Computed values

ZnS (zinc sulfide) in P63/mmc was studied in DFT (PBEsol), where its V/N equals 22.7 Å³ per atom. Measurements on ZnS (16-layer polytype, P63mc) find a volume of 19.78 Å³/atom (diffraction).
Within DFT (r2SCAN), In3ScO6 in R-3 is found to have a V/N of 12.9 Å³ per atom.
Within optB88-vdW, Cs2Li2ZrSe4 in C222 is found to have a V/N of 31.9 Å³ per atom.
Au5Al3 in Cmmm was studied in hybrid DFT (HSE06), where its V/N equals 16.5 Å³ per atom.
Within optPBE-vdW, V4Mo in R-3m is found to have a V/N of 13.9 Å³ per atom.
Within DFT (PBEsol), CaPbSn2O6 in P4/mmm is found to have a V/N of 13.2 Å³ per atom.
Nb5Se2 in I4/mmm was studied in GFN1-xTB (tight binding) (remark: doubtful: it relaxed to a cell whose proportions differ from the given one's by over 8%), where its V/N equals 17.5 Å³ per atom.
Ti3Ir4 in I4/mmm was studied in PET-OMat-S (machine-learned potential), where its V/N equals 15.3 Å³ per atom.
C4H9NO2Se in P-1 (at 6 GPa) was studied in r²SCAN+D3(BJ), where its V/N equals 7.3 Å³ per atom.
Within hybrid DFT (HSE06), Mn2B3 in P63/mmc is found to have a V/N of 7.7 Å³ per atom.
InAl2B5N8 in P3m1 was studied in r²SCAN+D3(BJ)-ATM, where its V/N equals 11.1 Å³ per atom.
Within DFT (r2SCAN), TiSiO4 (titanium orthosilicate) in I41/a (+1.5% uniaxial strain along [110]) is found to have a V/N of 8.9 Å³ per atom.
C18H12N6NiS4 in P-1 (at 3 GPa) was studied in DFT (LDA), where its V/N equals 10.2 Å³ per atom. In the lab, C18H12N6NiS4 (P-1) at ambient pressure shows a volume of 12.44 Å³/atom (100 K, diffraction).
V5S8 in C2/m (+1% biaxial strain in the (100) plane) was studied in DFT (PBEsol), where its V/N equals 15.8 Å³ per atom.
Within DFT (PBEsol), Cu3AsS2Se2 in Fmm2 (+1.6% biaxial strain in the (100) plane) is found to have a V/N of 19.7 Å³ per atom.
Zr2CoNiPb2 in P-4m2 was studied in optB88-vdW, where its V/N equals 20.2 Å³ per atom.
Hf3NbRu3Co in Amm2 was studied in DFT (PBEsol), where its V/N equals 15.9 Å³ per atom.
MgFePd6 in I4mm was studied in PET-OMat-S (machine-learned potential), where its V/N equals 15.2 Å³ per atom.
Within DFT (PBEsol), ordered Zr0.75Ti0.25Sb in P-3m1 is found to have a V/N of 23.3 Å³ per atom.
ordered Zr0.5Ti0.5S2 in P2/m was studied in optB88-vdW, where its V/N equals 21.3 Å³ per atom.
Within DFT (PBEsol), Li5AsO5 in C2/m is found to have a V/N of 8.7 Å³ per atom.
AuCu3-type YPd3 was studied in rev-vdW-DF2, where its V/N equals 17.3 Å³ per atom. Experiment gives YPd3 (Pm-3m) a volume of 16.74 Å³/atom (diffraction).
Within PET-OMat-S (machine-learned potential), MgCr3VSe8 in R3m is found to have a V/N of 21.9 Å³ per atom.
Mg2AuAlTe4 in I-42m was studied in optPBE-vdW, where its V/N equals 32.8 Å³ per atom.
TiCoSi in Pnma was studied in DFT (r2SCAN), where its V/N equals 12.8 Å³ per atom.
LiCoO2 in P63/mmc was studied in PET-OMat-S (machine-learned potential), where its V/N equals 8.3 Å³ per atom. In the lab, LiCoO2 (R-3m) shows a volume of 8.06 Å³/atom (diffraction).
Within BEEF-vdW, Mg3Ru2In2 in R-3m is found to have a V/N of 18.7 Å³ per atom.
NbPd2 in Immm (-1.2% biaxial strain in the (001) plane) was studied in PET-OMat-S (machine-learned potential), where its V/N equals 15.8 Å³ per atom.
Within PET-OMAD-S (machine-learned potential), YCuSnS3 in P21/m (+3% biaxial strain in the (001) plane) is found to have a V/N of 21.4 Å³ per atom.
TiWCSi in R3m was studied in DFT (r2SCAN), where its V/N equals 13.1 Å³ per atom.
Within DFT (LDA), InPS3 in Immm (remark: doubtful: it relaxed to a cell whose proportions differ from the given one's by over 8%) is found to have a V/N of 21.2 Å³ per atom.
Within BEEF-vdW, Zr3S2Se2Te2 in P-3m1 (-1% biaxial strain in the (0001) plane) is found to have a V/N of 27.9 Å³ per atom.